We ran DFT-PBE on W (tungsten) and found that its B_0 is 304 GPa. Experimentally, it has a bulk modulus of 300 GPa (bcc, single crystal, 298 K, derived from measured single-crystal elastic constants).
When a sheet of BN (+1.6% biaxial strain in its plane) is calculated with PW91, the E_strain is 14.78 meV per atom and the mean normal membrane stress (tension positive) is 5.260 N/m.
When TiNbGe₂ [Amm2, orthorhombic] is calculated with DFT-PBEsol, the B_0 is 149 GPa.
We ran r2SCAN+rVV10 on K₂AgVS₄ [Fddd, orthorhombic] and found that its hole eff. mass (directional harmonic avg.) is 1.225 m₀.
When cubic perovskite barium titanate (ε_[001] = +1%, uniaxial) is calculated with PBEsol+U (remark: doubtful), the hole eff. mass (directional harmonic avg.) is 1.066 m₀.
When Cd5ZnS5Se [P2] (-3% uniaxial strain along [001]) is calculated with Stillinger-Weber (force field), the E_strain is 5.893 meV per atom and the axial stress under uniaxial loading (tensile positive) is -2.543 GPa.
We ran DFT-PBEsol on Cd3In2GeO8 [Cm] (-1% biaxial strain in the (001) plane) and found that its V/N is 13 Å^3/atom.
When WMoSiN [Pmm2, orthorhombic] (ε_[010] = +3%, uniaxial) is calculated with DFT-r2SCAN, the density of states within about 0.2 eV of the Fermi energy is 0.396 states/eV per atom and the average Fermi velocity is 3.956 10⁵ m/s.
When InAuPdBi [F-43m] is calculated with DFT-r2SCAN, the formation energy is 0.1 eV atom⁻¹.
We ran PET-OMAD-S (machine-learned potential) on Hg3Zn3S5Te [P3m1] (remark: without LO-TO splitting) and found that its highest phonon wavenumber at q = 0 (without LO–TO splitting) is 327 cm⁻¹.
We ran WC on Cs₂TiF₆ (cesium hexafluorotitanate) [P3̄m1, trigonal] (biaxially strained by +1.5% in the (0001) plane, cell otherwise fixed) and found that its computed bandgap is 5.0 eV.
We ran DFT-PBE on Fe₂GaN₃ [Imm2, orthorhombic] ((100)-plane biaxial strain: +1.2%) and found that its V/N is 10 Å^3/atom.
When SbAsF₆ [Pm, monoclinic] ([100], [010] shear strain component = +3.6%) is calculated with PBE+D3(BJ), the mean nearest-neighbour (NN) spacing is 1.880 angstrom and the shortest F–neighbor distance in the first coordination shell is 1.784 angstrom.
We ran revPBE on TiTaMo₄ [P2/m, monoclinic] ((001)-plane biaxial strain: +1.5%) and found that its density of states within about 0.2 eV of the Fermi energy is 0.793 states/eV per atom.
We ran DFT-PBEsol on VNbN2 [P4/mmm] and found that its density of states within about 0.2 eV of the Fermi energy is 0.751 states/eV per atom, its average Fermi velocity is 4.553 10⁵ m/s, its near-E_F spin polarization is 22.08 % and its largest single-site spin moment (m_max) is 0.705 Bohr magnetons.
We ran DFT-PBE on Cd₇S₂Se₅ [Immm, orthorhombic] and found that its formation energy is -0.5 eV atom⁻¹.
We ran DFT-PBE on GeZn₃O₄ [P3m1, trigonal] and found that its V/N is 13 Å^3/atom.
We ran DFT-PBE on TaTiCo₆Al₄ [Pmm2, orthorhombic] and found that its longest Ta bond length in the first coordination shell is 2.560 angstrom.
We ran PBE0 on Ba₂ZrTiO₆ [P4mm, tetragonal] (biaxially strained by +2% in the (001) plane, cell otherwise fixed) and found that its computed bandgap is 4.5 eV. When unstrained Ba2ZrTiO6 (alloy, Pm-3m) is measured, the band gap is 3.3 eV (diffuse reflectance).
We ran DFT-r2SCAN on Ag₂CuIn [Pmn2₁, orthorhombic] and found that its density of states within about 0.2 eV of the Fermi energy is 0.306 states/eV per atom.
We ran r2SCAN+rVV10 on Mn₅FeSi₂ [Amm2, orthorhombic] and found that its net spin moment is 2.2 μB per atom.
When Cu₂In₂S₃Se [C2, monoclinic] is calculated with DFT-PBE, the V/N is 23 Å^3/atom.
We ran DFT-PBEsol on TlInN₂ [Cm, monoclinic] ([001], [010] shear strain component = +3%) and found that its E_strain is 2.002 meV per atom and its tangential stress is 1.341 GPa.
When CuAu-I Ga₀.₅Al₀.₅As is calculated with MACE-MPA-0 (machine-learned potential), the V/N is 24 Å^3/atom.
We ran WC on Pb₂SiC [Cm, monoclinic] and found that its density of states within about 0.2 eV of the Fermi energy is 0.376 states/eV per atom.
We ran DFT-PBEsol on ordered PbSe₀.₅Te₀.₅ [R3̄m, rhombohedral] and found that its computed bandgap is 0.6 eV. In the lab, PbSe0.5Te0.5 (alloy, Fm-3m) shows a band gap of 0.3 eV (300 K, optical gap).
When ordered Sn₀.₅Si₀.₅C [P6₃mc, hexagonal] ((0001)-plane biaxial strain: -2.4%) is calculated with DFT-PBEsol, the E_strain is 20.48 meV per atom and the direction-averaged in-plane stress σ_ip (positive for tension) is -10.87 GPa.
When ReSnTe₄ [P3m1, trigonal] is calculated with r2SCAN+rVV10, the density of states within about 0.2 eV of the Fermi energy is 0.808 states/eV per atom.
We ran DFT-PBEsol on PbSiGe₂ [Pmm2, orthorhombic] and found that its formation energy is 0.2 eV atom⁻¹.
We ran BLYP on fluorite hafnium oxide and found that its V/N is 11 Å^3/atom. Experiment gives HfO2 (Fm-3m) a volume of 11.15 Å³/atom (diffraction).
We ran DFT-PBE on TlGaTe2 [I4/mcm] and found that its V/N is 32 Å^3/atom. Experimentally, TlGaTe2 (I4/mcm) has a volume of 30.48 Å³/atom (diffraction).
When a 2D sheet of GaS (gallium(II) sulfide) (ε_xx = +1.6%, other strain components zero, x ∥ shortest lattice vector) is calculated with DFT-PBEsol, the electron affinity is 3.9 eV.